Calculated properties

Sr$_2$Pb$_2$CuFeO$_6$ in Pnc2 | r2SCAN+U | volume 15.5 A^3/atom [measured: volume = 15.34 Å³/atom (diffraction)]
MgMnVTe3 in P-6c2 | r2SCAN+rVV10 | volume 24.3 A^3/atom
Nb$_3$PdH$_3$ in P4/mmm | PBE | volume 10.8 A^3/atom
Cs$_3$RhPb$_4$ in P4/mmm | r²SCAN | volume 50.5 A^3/atom
EuNiSi$_3$ in I4mm | r²SCAN | volume 16.3 A^3/atom
NaAu$_2$Al in P6$_3$/mmc | r²SCAN | volume 19.1 A^3/atom
Ca$_6$NiZnSn in Immm | r²SCAN | volume 29.4 A^3/atom
MgGe(BO3)2 in P312 | r²SCAN | volume 8.8 A^3/atom
Fe$_2$WGa in Fm$\bar{3}$m | r²SCAN | volume 12.9 A^3/atom
TaWC in P3m1 | PBE | volume 13.3 A^3/atom
Li$_2$PtF$_6$ in P4$_2$/mnm | r²SCAN | volume 10.8 A^3/atom [measured: volume = 10.93 Å³/atom (150 K, diffraction)]
HgMoF$_3$ in Pm$\bar{3}$m | PBE | volume 15.5 A^3/atom
KMo$_2$N$_2$F$_5$ in I4/mmm | r2SCAN+rVV10 | volume 13.4 A^3/atom
La$_4$C$_2$I$_5$ in Immm | r2SCAN+rVV10 | volume 32.4 A^3/atom
RbCr2F6 in P212121 | r2SCAN+U | volume 17.1 A^3/atom
La$_2$PdSe$_4$ in P2$_1$/c | r2SCAN+rVV10 | volume 25.2 A^3/atom
CaBe$_2$P$_2$ in P$\bar{3}$m1 | r²SCAN | volume 16.0 A^3/atom
ThCO in C2/m | PBE | volume 15.4 A^3/atom
Cs$_6$K$_{20}$NaF$_{27}$ in Fm$\bar{3}$m | HSE06 | volume 20.9 A^3/atom
RbMgMnSb2 in P4222 | r²SCAN | volume 31.7 A^3/atom
TlSc$_2$F$_7$ in I4/mmm | r²SCAN | volume 13.6 A^3/atom
Sr$_2$CaTeO$_6$ in C2/m | r²SCAN | volume 13.9 A^3/atom [measured: Sr2CaTeO6 (P21/c): volume = 13.91 Å³/atom (diffraction)]
LiV$_3$O$_2$N$_2$ in P6$_3$/mmc | r²SCAN | volume 8.3 A^3/atom
double perovskite Cs2AgInF6 in Fm-3m | HSE06 | volume 19.2 A^3/atom